Calculated properties

Pb<sub>2</sub>CGe (R3m), -0.75% strain applied along the [0001] axis by PBEsol → cell volume per atom 24.7 Å^3/atom
Hf<sub>3</sub>Zr<sub>3</sub>GeSi<sub>2</sub> (P-62m), (11-20) plane strained biaxially by +1.5% by HSE06 → cell volume per atom 19.9 Å^3/atom
VZnGa (P6<sub>3</sub>/mmc) by r2SCAN+D3(BJ) → cell volume per atom 13.9 Å^3/atom
TaV3Ir2Co4 (Amm2) by r2SCAN → cell volume per atom 12.5 Å^3/atom
C<sub>18</sub>H<sub>16</sub>N<sub>2</sub>O<sub>4</sub> (P-1) by PET-OMat-S+D3(BJ) (machine-learned potential) → cell volume per atom 9.4 Å^3/atom; vs measured: volume 9.92 Å³/atom (293 K, diffraction)
Zn<sub>6</sub>Te<sub>5</sub>Se (I222) by r2SCAN → cell volume per atom 25.0 Å^3/atom
Si<sub>6</sub>CSn<sub>4</sub>Ge (P1), at 2 gigapascals by PBEsol → cell volume per atom 21.7 Å^3/atom
Cs<sub>2</sub>MgBr<sub>2</sub>Cl<sub>2</sub> (I4/mmm) by LDA → cell volume per atom 30.2 Å^3/atom
WMo<sub>2</sub>Se<sub>4</sub>Te<sub>2</sub> (P3m1), +2.4% strain applied along the [11-20] axis by rev-vdW-DF2 → cell volume per atom 23.1 Å^3/atom
WMoRuCu (Pmm2) by PBEsol → cell volume per atom 14.0 Å^3/atom
K<sub>2</sub>MnS<sub>2</sub> (Ibam), +0.75% strain applied along the [100] axis by MACE-MPA-0+D3(BJ) (machine-learned potential) → cell volume per atom 26.8 Å^3/atom; vs measured: unstrained K2MnS2 (Ibam): volume 27.06 Å³/atom (diffraction)
Li<sub>2</sub>MgSiS<sub>4</sub> (I-4), (001) plane strained biaxially by -2% by PBEsol → cell volume per atom 19.7 Å^3/atom
TiNiAl<sub>6</sub> (C2), -1.6% strain applied along the [100] axis by HSE06 → cell volume per atom 14.8 Å^3/atom
OsGaO<sub>4</sub> (P2<sub>1</sub>/c) by PET-MAD-S 1.6 (machine-learned potential) → cell volume per atom 10.4 Å^3/atom
ordered In<sub>0.5</sub>Al<sub>0.5</sub>O (Cm) by PBEsol (remark: doubtful: it relaxed to a cell whose proportions differ from the given one's by over 8%) → cell volume per atom 16.5 Å^3/atom
2H-TaS<sub>2</sub> (P6<sub>3</sub>/mmc), (0001) plane strained biaxially by +0.5% by optB88-vdW → cell volume per atom 19.7 Å^3/atom; vs measured: unstrained TaS2 (P63/mmc): volume 19.18 Å³/atom (diffraction)